Simulation summary

Experimentally, K3Bi2(PO4)3 (C2/c) has a volume of 14.39 Å³/atom (293 K, diffraction). At the DFT-r2SCAN level, K3Bi2(PO4)3 [C2/c] shows a volume of 14.2 Å³/atom. At the r2SCAN+rVV10 level, SnS2 [P-3c1] shows a volume of 24.4 Å³/atom. At the DFT-r2SCAN level, Au$_{3}$VTe$_{4}$ [P$\bar{4}$3m, No. 215] shows a volume of 30.6 Å³/atom. At the DFT-r2SCAN level, SnIr$_{2}$Se$_{3}$ [P2$_{1}$, No. 4] shows a volume of 19.2 Å³/atom. According to r2SCAN+rVV10, AsOBr [Pbcm, No. 57] has a volume of 23.0 Å³/atom. When TbAs (Fm-3m) is measured, the volume is 24.73 Å³/atom (diffraction). According to DFT-r2SCAN, TbAs [Fm-3m] has a volume of 24.8 Å³/atom. According to rev-vdW-DF2, SrZnCl$_{4}$ [I4$_{1}$/a, No. 88] has a volume of 25.2 Å³/atom. According to r2SCAN+rVV10, Y3CuCl3 [Pm-3m] has a volume of 24.4 Å³/atom. According to DFT-r2SCAN, Co$_{3}$Ge$_{7}$ [Im$\bar{3}$m, No. 229] has a volume of 14.4 Å³/atom. At the r2SCAN+rVV10 level, Na$_{3}$SbSe$_{3}$ [P2$_{1}$3, No. 198] shows a volume of 25.4 Å³/atom. At the r2SCAN+rVV10 level, Ba$_{2}$PbO$_{3}$ [P321, No. 150] shows a volume of 20.4 Å³/atom. At the DFT-PBE level, LaPdSn [P-62m] shows a volume of 24.3 Å³/atom. According to DFT-r2SCAN, KSb$_{3}$O$_{4}$Br$_{2}$ [Amm2, No. 38] has a volume of 19.6 Å³/atom. Measurements on SnSO4 (Pnma) find a volume of 13.87 Å³/atom (diffraction). At the DFT-HSE06 level, SnSO$_{4}$ [Pnma, No. 62] shows a volume of 16.4 Å³/atom. At the r2SCAN+rVV10 level, CaPoI [P4/nmm] shows a volume of 34.0 Å³/atom. At the DFT-r2SCAN level, ordered LiSb$_{0.5}$As$_{0.5}$ [P2$_{1}$/c, No. 14] shows a volume of 21.0 Å³/atom. Measurements on NaAsS2 (P21/c) find a volume of 23.00 Å³/atom (diffraction). At the DFT-PBEsol level, NaAsS2 [Fdd2] shows a volume of 21.1 Å³/atom. Experiment gives Tl4V2O7 (P-3m1) a volume of 18.17 Å³/atom (293 K, diffraction). At the r2SCAN+rVV10 level, Tl$_{4}$V$_{2}$O$_{7}$ [R$\bar{3}$m, No. 166] shows a volume of 22.0 Å³/atom. At the r2SCAN+rVV10 level, LiAlSn2As4 [I-4] shows a volume of 25.2 Å³/atom. According to r2SCAN+rVV10, AgAl$_{2}$AsTe$_{2}$ [I$\bar{4}$m2, No. 119] has a volume of 27.6 Å³/atom. At the optB86b-vdW level, Al$_{3}$PS$_{3}$ [Cm, No. 8] shows a volume of 20.8 Å³/atom. In experiments on ThO2 (Fm-3m), the volume is 14.57 Å³/atom (diffraction). At the DFT-HSE06 level, fluorite ThO$_{2}$ shows a volume of 14.5 Å³/atom. At the r2SCAN+rVV10 level, CsCu$_{4}$Se$_{3}$ [P4/mmm, No. 123] shows a volume of 20.6 Å³/atom. According to DFT-PBEsol, Mg$_{2}$Ir$_{3}$As [P6$_{3}$/mmc, No. 194] has a volume of 15.8 Å³/atom.